{"formula": "CsCl-type MgPd", "sg": "Pm-3m", "xc": "revPBE", "DOS within ~0.2 eV of EF [states/eV per atom]": 0.423}
{"formula": "C15 CaAl2", "sg": "Fd-3m", "xc": "DFT (PBEsol)", "DOS within ~0.2 eV of EF [states/eV per atom]": 0.469}
{"formula": "Nb2 S5", "sg": "I4/mmm", "case": "P = 7.5 GPa", "xc": "r2SCAN meta-GGA", "DOS within ~0.2 eV of EF [states/eV per atom]": 0.347}
{"formula": "Co2 Cu4 Pt1 Ru1", "sg": "P4mm", "xc": "DFT (PBE)", "DOS within ~0.2 eV of EF [states/eV per atom]": 0.760, "spin polarization P close to the Fermi level [%]": -28.21, "highest spin magnetic moment among all atomic sites [μ_B]": 1.734}
{"formula": "Ni3 Ru3 Sc1 Zr1", "sg": "P-4m2", "case": "P = 2.5 GPa", "xc": "r2SCAN meta-GGA", "DOS within ~0.2 eV of EF [states/eV per atom]": 0.911}
{"formula": "RuSi", "sg": "P63/mmc", "case": "started as NiAs type", "xc": "DFT (PBEsol)", "DOS within ~0.2 eV of EF [states/eV per atom]": 0.517, "average Fermi velocity [10⁵ m/s]": 2.368, "E − E(P213) [meV per atom]": 275.8}
{"formula": "Cu5 Ir1 Mo1 Ti3", "sg": "Amm2", "case": "P = 8 GPa", "xc": "r2SCAN meta-GGA", "DOS within ~0.2 eV of EF [states/eV per atom]": 0.654}
{"formula": "Si4GeSn3", "sg": "Cm", "xc": "DFT (PBEsol)", "DOS within ~0.2 eV of EF [states/eV per atom]": 0.038}
{"formula": "Nb", "case": "ε_biax = +1.5% in the (001) plane", "xc": "DFT (PBEsol)", "DOS within ~0.2 eV of EF [states/eV per atom]": 1.494, "average Fermi velocity [10⁵ m/s]": 5.579, "strain energy per atom [meV per atom]": 5.962, "average in-plane stress (tensile positive) [GPa]": 3.185}
{"formula": "Be1 Pb1 S1 Te1", "sg": "R3m", "case": "[11-20] axis strained uniaxially by +2.4%", "xc": "vdW-DF-cx", "remark": "doubtful", "DOS within ~0.2 eV of EF [states/eV per atom]": 0.268}
{"formula": "WMoRu6", "sg": "P-6m2", "case": "-2% uniaxial strain along [0001]", "xc": "DFT (PBE)", "DOS within ~0.2 eV of EF [states/eV per atom]": 1.036, "strain energy per atom [meV per atom]": 9.191, "tension-positive uniaxial stress [GPa]": -10.11}
{"formula": "Ca2 Fe1 Ni1 O6", "sg": "P4/mmm", "xc": "DFT (PBE)", "DOS within ~0.2 eV of EF [states/eV per atom]": 0.437, "spin polarization P close to the Fermi level [%]": -30.87, "highest spin magnetic moment among all atomic sites [μ_B]": 2.579}
{"formula": "NbTaC2", "sg": "P4/mmm", "case": "on the lattice of ZrTaC2", "xc": "LAK", "DOS within ~0.2 eV of EF [states/eV per atom]": 0.352, "average Fermi velocity [10⁵ m/s]": 8.490}
{"formula": "Mo1 N4 Ta1 W2", "sg": "P3m1", "case": "ε_biax = +2.4% in the (0001) plane", "xc": "PW91", "DOS within ~0.2 eV of EF [states/eV per atom]": 0.719}
{"formula": "Cd1 Li2 Pb1", "sg": "Fm-3m", "xc": "DFT (PBE)", "DOS within ~0.2 eV of EF [states/eV per atom]": 0.324, "average Fermi velocity [10⁵ m/s]": 10.58, "G_VRH [GPa]": 15.31, "E_VRH [GPa]": 39.42, "C11 [GPa]": 38.58, "C12 [GPa]": 26.96}
{"formula": "ordered FeSe0.5Te0.5", "case": "2D sheet", "xc": "DFT (PBEsol)", "remark": "doubtful", "DOS within ~0.2 eV of EF [states/eV per atom]": 0.496, "spin polarization P close to the Fermi level [%]": -30.86}
{"formula": "Ge1 Si3 Ta1 Ti3", "sg": "Pm", "xc": "PW91", "DOS within ~0.2 eV of EF [states/eV per atom]": 0.592}
{"formula": "Heusler AuCuZn2", "sg": "Fm-3m", "xc": "revPBE", "DOS within ~0.2 eV of EF [states/eV per atom]": 0.242, "average Fermi velocity [10⁵ m/s]": 13.90}
{"formula": "Ni", "sg": "Im-3m", "xc": "DFT (PBE)", "DOS within ~0.2 eV of EF [states/eV per atom]": 1.643, "average Fermi velocity [10⁵ m/s]": 2.660, "spin polarization P close to the Fermi level [%]": -74.37, "highest spin magnetic moment among all atomic sites [μ_B]": 0.588, "measured": "Ni (Fm-3m): ordered moment 0.62 μB (for Ni, neutron scattering)"}
{"formula": "β-Pt2Si", "case": "P = 5 GPa", "xc": "optB88-vdW", "DOS within ~0.2 eV of EF [states/eV per atom]": 0.213}
{"formula": "Au2 In3 Pd1", "sg": "R3m", "xc": "DFT (PBE)", "DOS within ~0.2 eV of EF [states/eV per atom]": 0.413}
{"formula": "Pt1 S4 W1", "sg": "P-6m2", "xc": "PBE+D3(BJ)", "DOS within ~0.2 eV of EF [states/eV per atom]": 0.532}
{"formula": "rutile-type WO2", "case": "ε_biax = -3% in the (001) plane", "xc": "DFT (PBEsol)", "DOS within ~0.2 eV of EF [states/eV per atom]": 0.291}
{"formula": "ordered Sn0.375Si0.125Ge0.5", "sg": "P3m1", "xc": "DFT (PBE)", "DOS within ~0.2 eV of EF [states/eV per atom]": 0.079}
{"formula": "C15 MgZn2", "case": "-3% biaxial strain in (001), no Poisson relaxation", "xc": "r2SCAN meta-GGA", "DOS within ~0.2 eV of EF [states/eV per atom]": 0.202, "average in-plane stress (tensile positive) [GPa]": -6.705}
{"formula": "B2 Co1 Ni1", "sg": "Pmn21", "case": "[100] axis strained uniaxially by -0.5%", "xc": "DFT (PBE)", "DOS within ~0.2 eV of EF [states/eV per atom]": 0.461, "strain energy per atom [meV per atom]": 0.159, "tension-positive uniaxial stress [GPa]": -1.482}
{"formula": "Cd1 Sb1", "sg": "P4/mmm", "case": "in the unit cell of InSb", "xc": "SCAN", "DOS within ~0.2 eV of EF [states/eV per atom]": 0.476}
{"formula": "Sr2HfRuO6", "sg": "I4/m", "xc": "DFT (PBEsol)", "DOS within ~0.2 eV of EF [states/eV per atom]": 0.268, "spin polarization P close to the Fermi level [%]": -92.96, "highest spin magnetic moment among all atomic sites [μ_B]": 1.383}
{"formula": "O4 Ti1 W1", "sg": "I-4m2", "case": "ε_biax = -1.5% in the (001) plane", "xc": "r2SCAN meta-GGA", "DOS within ~0.2 eV of EF [states/eV per atom]": 0.265, "strain energy per atom [meV per atom]": 12.05, "average in-plane stress (tensile positive) [GPa]": -12.35}
{"formula": "Co1 Ge2 Ni3 Si2", "sg": "Pm", "xc": "PW91", "DOS within ~0.2 eV of EF [states/eV per atom]": 0.298}
{"formula": "ordered Ta0.5Nb0.5N", "sg": "Imm2", "xc": "vdW-DF-cx", "DOS within ~0.2 eV of EF [states/eV per atom]": 0.072}
{"formula": "Hf1 N1", "sg": "F-43m", "xc": "DFT (PBEsol)", "DOS within ~0.2 eV of EF [states/eV per atom]": 0.317, "average Fermi velocity [10⁵ m/s]": 7.499, "G_VRH [GPa]": 88.31, "E_VRH [GPa]": 232.2, "energy relative to the rock-salt phase [meV per atom]": 360.1, "Hill-averaged Poisson ratio": 0.315, "measured": "Hf1 N1 (Fm-3m): shear modulus 141 GPa (isotropic average), Young's modulus 420 GPa (ceramic, 298 K, 5% porosity); Hf1 N1 (cubic, Fm-3m): Poisson's ratio 0.25"}